Pr2MoTe4O14 (P-1): theory against experiment

Volume. Calculations give 16.33 Å³/atom with r2SCAN meta-GGA. Measurements give 16.03 Å³/atom (293 K, diffraction).